Q: What does GGA-PBE give for SrV2Hg2 (space group #12)?
A: The highest spin moment of any atom is 0.170 μ_B.

Task: estimate the GGA-PBE result for an isolated sheet of CrPS4.
Answer: highest spin moment of any atom 2.771 μ_B

Q: What does r2SCANh give for TlMnF3 (space group #221)?
A: The highest spin moment of any atom is 4.611 μ_B.
Experiment gives TlMnF3 (Pm-3m) an ordered moment of 4.9 μB (for Mn, neutron powder diffraction).

Q: What does GGA-PBEsol give for La2MnTiO6 (space group #123) (remark: doubtful)?
A: The highest spin moment of any atom is 2.720 μ_B.

Task: estimate the PBE+U result for SrV2F8 (space group C2/m).
Answer: highest spin moment of any atom 1.920 μ_B

Task: estimate the HSE03 result for HgMnTe2 (space group #115) (+1.5% biaxial strain in the (001) plane).
Answer: highest spin moment of any atom 4.428 μ_B

Q: What does r²SCAN give for Cs2CuNiF6 (space group #123)?
A: The highest spin moment of any atom is 1.780 μ_B.

Q: What does r²SCAN give for HfTi2VO8 (space group #47)?
A: The highest spin moment of any atom is 0.870 μ_B.

Task: estimate the r²SCAN result for MoCrSi2 (space group #4) (-0.8% biaxial strain in the (001) plane) (remark: doubtful).
Answer: highest spin moment of any atom 1.844 μ_B

Task: estimate the LDA result for Li2VCrO4 (space group #12) (+3% uniaxial strain along [001]).
Answer: highest spin moment of any atom 2.196 μ_B

Task: estimate the HSEsol result for Fe4TeSeO12 (space group #65).
Answer: highest spin moment of any atom 0.889 μ_B

Q: What does HSEsol give for Ca3VO4 (space group Pm-3m)?
A: The highest spin moment of any atom is 2.346 μ_B.

Task: estimate the r²SCAN result for Li3CuV4O12 (space group C2).
Answer: highest spin moment of any atom 0.000 μ_B

Q: What does HSE give for Ba2AsVO6 (space group #123) (on the lattice of Ba2SbVO6)?
A: The highest spin moment of any atom is 0.524 μ_B.

Q: What does LDA give for CsMnI3 (space group P63/mmc) (+1.2% shear strain between [1-100] and [0001])?
A: The highest spin moment of any atom is 4.202 μ_B, the strain energy per atom is 0.081 meV atom⁻¹ and the stress in shear is 0.053 GPa.
In the lab, unstrained CsMnI3 (P63/mmc) shows an ordered moment of 3.7 μB (powder, for Mn, neutron diffraction).

Q: What does GGA-PBEsol give for MnTe (space group #36) (+0.75% uniaxial strain along [010])?
A: The highest spin moment of any atom is 4.035 μ_B.
In the lab, unstrained MnTe (P63/mmc) shows an ordered moment of 4.62 μB (single crystal, for Mn, 2 K, single-crystal neutron diffraction).

Task: estimate the r²SCAN result for AgCoSi2O6 (space group #15).
Answer: highest spin moment of any atom 2.860 μ_B

Q: What does WC give for MnSe (space group #119)?
A: The highest spin moment of any atom is 3.904 μ_B.

Q: What does GGA-PBE give for CdMnSe2 (space group #164) (remark: not the ground state)?
A: The highest spin moment of any atom is 4.303 μ_B.

Q: What does GGA-PBEsol give for CaVS3 (space group P4mm)?
A: The highest spin moment of any atom is 1.007 μ_B.

Task: estimate the PBE+U result for RbCr3F10 (space group #51).
Answer: highest spin moment of any atom 2.910 μ_B

Task: estimate the r²SCAN result for FeCr2Ge2O8 (space group #14).
Answer: highest spin moment of any atom 3.730 μ_B

Q: What does HSE give for GeFe2O4 (space group #227) (at 3 GPa)?
A: The highest spin moment of any atom is 3.484 μ_B.
Experiment gives GeFe2O4 (Fd-3m) at ambient pressure an ordered moment of 4.05 μB (for Fe, 1.8 K, neutron powder diffraction).

Task: estimate the PBE+U result for Li2MnF6 (space group P-31c) (+4.5% uniaxial strain along [0001]).
Answer: highest spin moment of any atom 2.960 μ_B

Task: estimate the revPBE result for BaCo2AsPO8 (space group #146).
Answer: highest spin moment of any atom 2.604 μ_B

Q: What does r²SCAN give for BaSrNiWO6 (space group #216) (+0.8% uniaxial strain along [001])?
A: The highest spin moment of any atom is 1.696 μ_B, the strain energy per atom is 0.393 meV atom⁻¹ and the uniaxial stress σ (positive in tension) is 1.376 GPa.

Task: estimate the LDA result for PdFe (space group #221) (remark: not the ground state).
Answer: highest spin moment of any atom 2.922 μ_B
In experiments on PdFe (CuAuI type, P4/mmm), the ordered moment is 2.85 μB (for Fe).

Task: estimate the r²SCAN result for NaMnWO4 (space group #91).
Answer: highest spin moment of any atom 4.430 μ_B

Task: estimate the GGA-PBE result for MoOS (space group #216).
Answer: highest spin moment of any atom 1.697 μ_B

Task: estimate the PBE+U result for Ba2Mn3F10 (space group #12).
Answer: highest spin moment of any atom 4.670 μ_B

Task: estimate the GGA-PBEsol result for Sr4RuIrO8 (space group #12) (-1% biaxial strain in the (010) plane) (remark: doubtful).
Answer: highest spin moment of any atom 0.580 μ_B

Q: What does r2SCAN+rVV10 give for AsVO4 (space group #63)?
A: The highest spin moment of any atom is 1.863 μ_B.